DFT results

formula & symmetry & system & method & remark & result & experiment \\
\hline
molybdenum dinitride (MoN$_{2}$) & P6$_{3}$/mmc & uniaxial [1-100] strain of +1.6% & DFT-PBEsol & - & calculated VBM–CBM gap 0.99 eV & - \\
V$_{5}$Mo$_{2}$ & I4/mmm & at p = 5 GPa & DFT-r2SCAN & - & density of states within about 0.2 eV of the Fermi energy 1.152 states/eV per atom & - \\
Sn2SeS3 & R-3m & -1.2% biaxial strain in the (0001) plane & SCAN+rVV10 & - & mean atomic volume 23.7 A^3/atom & - \\
ScRuCoIn & F-43m & - & DFT-HSE06 & without LO-TO splitting & highest optical phonon frequency at Γ 240 cm^-1 & - \\
Sn$_{2}$TiSe$_{6}$ & C2/m & - & rVV10 & - & ΔH$_{f}$ -0.51 eV/atom & - \\
BaCaNi & P2$_{1}$/m & uniaxial [100] strain of +1% & DFT-PBEsol & - & lowest optical-branch frequency at the BZ center (negative for an imaginary mode) 50.33 cm^-1 & - \\
barium tritelluride (BaTe$_{3}$) & P-42$_{1}$m & - & AM05 & - & mean atomic volume 33.4 A^3/atom & - \\
BaCu2P4 & I4/mmm & - & DFT-HSE06 & - & ΔH$_{f}$ -0.49 eV/atom & - \\
Ag$_{2}$ZnPbS$_{4}$ & I-4 & biaxially strained by -0.5% in the (001) plane & r²SCAN+rVV10 & - & strain energy 0.161 meV per atom; avg. in-plane stress (+ = tension) -0.222 GPa & - \\
3R-MoSSe & R3m & - & r²SCAN+rVV10 & - & calculated VBM–CBM gap 0.91 eV & MoSSe (P3m1): band gap 1.96 eV (film, 1 layer, 13 K, scanning tunnelling spectroscopy) \\
SnSi$_{6}$C & Pm & under biaxial strain of -2.25% in the (100) plane, other dimensions fixed & WC & - & strain energy 14.85 meV per atom; avg. in-plane stress (+ = tension) -5.998 GPa & - \\
beta-zirconium nitride bromide & - & - & r²SCAN+D3(BJ) & - & mean atomic volume 18.7 A^3/atom & ZrNBr (Pmmn): volume 21.37 Å³/atom (diffraction) \\
CsCl-type PdCu & - & at p = 16 GPa & MEAM (force field) & without LO-TO splitting & highest optical phonon frequency at Γ 212 cm^-1 & - \\
HfCoGa$_{5}$ & P4/mmm & - & PET-OMat-S (machine-learned potential) & - & mean atomic volume 16.2 A^3/atom & - \\
Ti$_{4}$WRu$_{3}$ & P4/mmm & - & MACE-MPA-0 (machine-learned potential) & - & single-crystal elastic constant C44 79.23 GPa; isotropic Poisson ratio (VRH) 0.304; longitudinal acoustic velocity (polycrystalline average) 5.950 km s⁻¹; polycrystalline transverse sound velocity 3.157 km s⁻¹; θ$_{D}$ from elastic constants 426.6 K & - \\
LaPt$_{4}$Zn & P-6m2 & - & SG4 & without LO-TO splitting & highest optical phonon frequency at Γ 236 cm^-1 & - \\